First-principles data

Crystal  Symmetry  Case  Method  Volume [Å³/atom]  observed
Hf3TiNb2N6  C2/m  +1.5% uniaxial strain along [001]  PBE  11.2  -
ScNbO4  Cmmm  -  r2SCAN  11.9  -
O6Si2Ti  C222, No. 21  -  PBEsol+U  15.8  -
chalcopyrite copper thiogallate  I-42d, No. 122  -  PBE  19.5  volume = 18.75 Å³/atom (diffraction)
GeIn3  Fm-3m, No. 225  -  MACE-MPA-0 (machine-learned potential)  25.2  -
tetragonal barium metatitanate  -  +1.2% isotropic strain within the (110) plane  r2SCAN  13.2  unstrained BaTiO3 (P4mm): volume = 12.81 Å³/atom (298 K, diffraction)
AlIn3Sb4  R3m, No. 160  +3% isotropic strain within the (0001) plane  PBEsol  34.7  -
CdCl2  R-3m  +2% uniaxial strain along [11-20]  PBE+D3(BJ)  25.2  unstrained CdCl2 (R-3m): volume = 24.94 Å³/atom (diffraction)